First-principles data

We ran Boltzmann equation in PET-MAD, on a structure that the potential relaxed and DFT didn't on LuTaO4 (C2/m) (temperature: 300) and found that its average κL at 300 K (MLIP, BTE) is 5.99 W/m·K, its largest principal value of the lattice thermal conductivity tensor at 300 K (machine learning interatomic potential, phonon BTE) is 9.58 W/m·K, its lattice contribution to the thermal conductivity at 300 K, minimized over direction (Boltzmann equation, ML interatomic potential) is 3.88 W/m·K, its κL,max/κL,min at 300 K (MLIP, BTE) is 2.47, its average lattice thermal conductivity without isotope scattering at 300 K from the Boltzmann transport equation with a machine-learned interatomic potential is 5.99 W/m·K and its mode-averaged relative phonon linewidth ⟨Γ/ω⟩ (MLFF + BTE, 300 K) is 2.5 %.
When LiCoO2 (R-3m) is measured, the thermal conductivity is 4 W/(m K) (polycrystal, 280 K, steady-state). When layered LiCoO2 (R-3m) (temperature: 300) is calculated with Boltzmann equation in PET-MAD, on a structure that the potential relaxed and DFT didn't, the average κL at 300 K (MLIP, BTE) is 23.44 W/m·K, the largest principal value of the lattice thermal conductivity tensor at 300 K (machine learning interatomic potential, phonon BTE) is 31.80 W/m·K, the lattice contribution to the thermal conductivity at 300 K, minimized over direction (Boltzmann equation, ML interatomic potential) is 6.73 W/m·K, the κL,max/κL,min at 300 K (MLIP, BTE) is 4.73, the average lattice thermal conductivity without isotope scattering at 300 K from the Boltzmann transport equation with a machine-learned interatomic potential is 23.77 W/m·K and the mode-averaged relative phonon linewidth ⟨Γ/ω⟩ (MLFF + BTE, 300 K) is 1.8 %.
We ran Boltzmann equation in PET-MAD, on a structure that the potential relaxed and DFT didn't on Tl₂Cu₂Sn₃Se₈ (C2/m) (temperature: 300) and found that its average κL at 300 K (MLIP, BTE) is 0.69 W/m·K, its largest principal value of the lattice thermal conductivity tensor at 300 K (machine learning interatomic potential, phonon BTE) is 0.96 W/m·K, its lattice contribution to the thermal conductivity at 300 K, minimized over direction (Boltzmann equation, ML interatomic potential) is 0.24 W/m·K, its κL,max/κL,min at 300 K (MLIP, BTE) is 3.92, its average lattice thermal conductivity without isotope scattering at 300 K from the Boltzmann transport equation with a machine-learned interatomic potential is 0.70 W/m·K and its mode-averaged relative phonon linewidth ⟨Γ/ω⟩ (MLFF + BTE, 300 K) is 3.7 %.
When RbSc₅Te₈ (C2/m) (temperature: 300) is calculated with Boltzmann equation in PET-MAD, on a structure that the potential relaxed and DFT didn't, the average κL at 300 K (MLIP, BTE) is 0.85 W/m·K, the largest principal value of the lattice thermal conductivity tensor at 300 K (machine learning interatomic potential, phonon BTE) is 1.20 W/m·K, the lattice contribution to the thermal conductivity at 300 K, minimized over direction (Boltzmann equation, ML interatomic potential) is 0.57 W/m·K, the κL,max/κL,min at 300 K (MLIP, BTE) is 2.11, the average lattice thermal conductivity without isotope scattering at 300 K from the Boltzmann transport equation with a machine-learned interatomic potential is 0.86 W/m·K and the mode-averaged relative phonon linewidth ⟨Γ/ω⟩ (MLFF + BTE, 300 K) is 3.8 %.
We ran Boltzmann equation in PET-MAD, on a structure that the potential relaxed and DFT didn't on Bi2MgS3Cl2 (C2/m) (temperature: 300) and found that its average κL at 300 K (MLIP, BTE) is 1.50 W/m·K, its largest principal value of the lattice thermal conductivity tensor at 300 K (machine learning interatomic potential, phonon BTE) is 2.49 W/m·K, its lattice contribution to the thermal conductivity at 300 K, minimized over direction (Boltzmann equation, ML interatomic potential) is 0.74 W/m·K, its κL,max/κL,min at 300 K (MLIP, BTE) is 3.37, its average lattice thermal conductivity without isotope scattering at 300 K from the Boltzmann transport equation with a machine-learned interatomic potential is 1.51 W/m·K and its mode-averaged relative phonon linewidth ⟨Γ/ω⟩ (MLFF + BTE, 300 K) is 6.7 %.
We ran Boltzmann equation in PET-MAD, on a structure that the potential relaxed and DFT didn't on CaMgHgP₂ (P3m1) (temperature: 300, grain: 50) and found that its average κL at 300 K (MLIP, BTE) is 2.27 W/m·K, its largest principal value of the lattice thermal conductivity tensor at 300 K (machine learning interatomic potential, phonon BTE) is 2.46 W/m·K, its lattice contribution to the thermal conductivity at 300 K, minimized over direction (Boltzmann equation, ML interatomic potential) is 1.87 W/m·K, its κL,max/κL,min at 300 K (MLIP, BTE) is 1.32, its average lattice thermal conductivity without isotope scattering at 300 K from the Boltzmann transport equation with a machine-learned interatomic potential is 2.29 W/m·K and its mode-averaged relative phonon linewidth ⟨Γ/ω⟩ (MLFF + BTE, 300 K) is 2.5 %.
When CsAgO (I4/mmm) (temperature: 300) is calculated with Boltzmann equation in PET-MAD, on a structure that the potential relaxed and DFT didn't, the average κL at 300 K (MLIP, BTE) is 1.00 W/m·K, the largest principal value of the lattice thermal conductivity tensor at 300 K (machine learning interatomic potential, phonon BTE) is 1.16 W/m·K, the lattice contribution to the thermal conductivity at 300 K, minimized over direction (Boltzmann equation, ML interatomic potential) is 0.93 W/m·K, the κL,max/κL,min at 300 K (MLIP, BTE) is 1.25, the average lattice thermal conductivity without isotope scattering at 300 K from the Boltzmann transport equation with a machine-learned interatomic potential is 1.00 W/m·K and the mode-averaged relative phonon linewidth ⟨Γ/ω⟩ (MLFF + BTE, 300 K) is 4.5 %.
As measured, BaO (Fm-3m) has a thermal conductivity of 2.3 W/(m K) (300 K). We ran Boltzmann equation in PET-MAD, on a structure that the potential relaxed and DFT didn't on B8 BaO (temperature: 300) and found that its average κL at 300 K (MLIP, BTE) is 3.70 W/m·K, its largest principal value of the lattice thermal conductivity tensor at 300 K (machine learning interatomic potential, phonon BTE) is 4.17 W/m·K, its lattice contribution to the thermal conductivity at 300 K, minimized over direction (Boltzmann equation, ML interatomic potential) is 3.47 W/m·K, its κL,max/κL,min at 300 K (MLIP, BTE) is 1.20, its average lattice thermal conductivity without isotope scattering at 300 K from the Boltzmann transport equation with a machine-learned interatomic potential is 3.71 W/m·K and its mode-averaged relative phonon linewidth ⟨Γ/ω⟩ (MLFF + BTE, 300 K) is 6.0 %.
We ran Boltzmann equation in PET-MAD, on a structure that the potential relaxed and DFT didn't on Y₃ScO₆ (Ia3̄) (temperature: 300) and found that its average κL at 300 K (MLIP, BTE) is 8.03 W/m·K, its largest principal value of the lattice thermal conductivity tensor at 300 K (machine learning interatomic potential, phonon BTE) is 8.03 W/m·K, its lattice contribution to the thermal conductivity at 300 K, minimized over direction (Boltzmann equation, ML interatomic potential) is 8.03 W/m·K, its κL,max/κL,min at 300 K (MLIP, BTE) is 1.00, its average lattice thermal conductivity without isotope scattering at 300 K from the Boltzmann transport equation with a machine-learned interatomic potential is 8.03 W/m·K and its mode-averaged relative phonon linewidth ⟨Γ/ω⟩ (MLFF + BTE, 300 K) is 1.8 %.
We ran Boltzmann equation in PET-MAD, on a structure that the potential relaxed and DFT didn't on Tl₄HfSe₄ (C2/m) (temperature: 300) and found that its average κL at 300 K (MLIP, BTE) is 0.69 W/m·K, its largest principal value of the lattice thermal conductivity tensor at 300 K (machine learning interatomic potential, phonon BTE) is 1.11 W/m·K, its lattice contribution to the thermal conductivity at 300 K, minimized over direction (Boltzmann equation, ML interatomic potential) is 0.43 W/m·K, its κL,max/κL,min at 300 K (MLIP, BTE) is 2.60, its average lattice thermal conductivity without isotope scattering at 300 K from the Boltzmann transport equation with a machine-learned interatomic potential is 0.69 W/m·K and its mode-averaged relative phonon linewidth ⟨Γ/ω⟩ (MLFF + BTE, 300 K) is 4.1 %.
We ran Boltzmann equation in PET-MAD, on a structure that the potential relaxed and DFT didn't on NaGaSnO₄ (Pmmn) (temperature: 300) and found that its average κL at 300 K (MLIP, BTE) is 5.00 W/m·K, its largest principal value of the lattice thermal conductivity tensor at 300 K (machine learning interatomic potential, phonon BTE) is 7.26 W/m·K, its lattice contribution to the thermal conductivity at 300 K, minimized over direction (Boltzmann equation, ML interatomic potential) is 1.76 W/m·K, its κL,max/κL,min at 300 K (MLIP, BTE) is 4.12, its average lattice thermal conductivity without isotope scattering at 300 K from the Boltzmann transport equation with a machine-learned interatomic potential is 5.03 W/m·K and its mode-averaged relative phonon linewidth ⟨Γ/ω⟩ (MLFF + BTE, 300 K) is 3.0 %.
When LiTaO₂ (R3m) (temperature: 300) is calculated with Boltzmann equation in PET-MAD, on a structure that the potential relaxed and DFT didn't, the average κL at 300 K (MLIP, BTE) is 21.05 W/m·K, the largest principal value of the lattice thermal conductivity tensor at 300 K (machine learning interatomic potential, phonon BTE) is 28.19 W/m·K, the lattice contribution to the thermal conductivity at 300 K, minimized over direction (Boltzmann equation, ML interatomic potential) is 6.78 W/m·K, the κL,max/κL,min at 300 K (MLIP, BTE) is 4.16, the average lattice thermal conductivity without isotope scattering at 300 K from the Boltzmann transport equation with a machine-learned interatomic potential is 21.12 W/m·K and the mode-averaged relative phonon linewidth ⟨Γ/ω⟩ (MLFF + BTE, 300 K) is 2.4 %.
When Ce₂N₂S (P3̄m1) (temperature: 300) is calculated with Boltzmann equation in PET-OMat, on a structure that the potential relaxed and DFT didn't, the average κL at 300 K (MLIP, BTE) is 12.35 W/m·K, the largest principal value of the lattice thermal conductivity tensor at 300 K (machine learning interatomic potential, phonon BTE) is 14.02 W/m·K, the lattice contribution to the thermal conductivity at 300 K, minimized over direction (Boltzmann equation, ML interatomic potential) is 9.02 W/m·K, the κL,max/κL,min at 300 K (MLIP, BTE) is 1.55, the average lattice thermal conductivity without isotope scattering at 300 K from the Boltzmann transport equation with a machine-learned interatomic potential is 12.40 W/m·K and the mode-averaged relative phonon linewidth ⟨Γ/ω⟩ (MLFF + BTE, 300 K) is 1.5 %.
When LiBeP (P4/nmm) (temperature: 300) is calculated with Boltzmann equation in PET-MAD (on a structure that the potential relaxed and DFT didn't), the average κL at 300 K (MLIP, BTE) is 7.10 W/m·K, the largest principal value of the lattice thermal conductivity tensor at 300 K (machine learning interatomic potential, phonon BTE) is 8.40 W/m·K, the lattice contribution to the thermal conductivity at 300 K, minimized over direction (Boltzmann equation, ML interatomic potential) is 4.50 W/m·K, the κL,max/κL,min at 300 K (MLIP, BTE) is 1.89, the average lattice thermal conductivity without isotope scattering at 300 K from the Boltzmann transport equation with a machine-learned interatomic potential is 7.20 W/m·K and the mode-averaged relative phonon linewidth ⟨Γ/ω⟩ (MLFF + BTE, 300 K) is 2.5 %.
When 1T-HfSe2 (P-3m1) (temperature: 300) is calculated with Boltzmann equation in PET-MAD, on a structure that the potential relaxed and DFT didn't, the average κL at 300 K (MLIP, BTE) is 6.11 W/m·K, the largest principal value of the lattice thermal conductivity tensor at 300 K (machine learning interatomic potential, phonon BTE) is 8.77 W/m·K, the lattice contribution to the thermal conductivity at 300 K, minimized over direction (Boltzmann equation, ML interatomic potential) is 0.78 W/m·K, the κL,max/κL,min at 300 K (MLIP, BTE) is 11.23, the average lattice thermal conductivity without isotope scattering at 300 K from the Boltzmann transport equation with a machine-learned interatomic potential is 6.17 W/m·K and the mode-averaged relative phonon linewidth ⟨Γ/ω⟩ (MLFF + BTE, 300 K) is 3.4 %.
We ran Boltzmann equation in PET-MAD, on a structure that the potential relaxed and DFT didn't on La2NBrCl2 (Ima2) (temperature: 300) and found that its average κL at 300 K (MLIP, BTE) is 1.15 W/m·K, its largest principal value of the lattice thermal conductivity tensor at 300 K (machine learning interatomic potential, phonon BTE) is 2.17 W/m·K, its lattice contribution to the thermal conductivity at 300 K, minimized over direction (Boltzmann equation, ML interatomic potential) is 0.57 W/m·K, its κL,max/κL,min at 300 K (MLIP, BTE) is 3.85, its average lattice thermal conductivity without isotope scattering at 300 K from the Boltzmann transport equation with a machine-learned interatomic potential is 1.16 W/m·K and its mode-averaged relative phonon linewidth ⟨Γ/ω⟩ (MLFF + BTE, 300 K) is 4.2 %.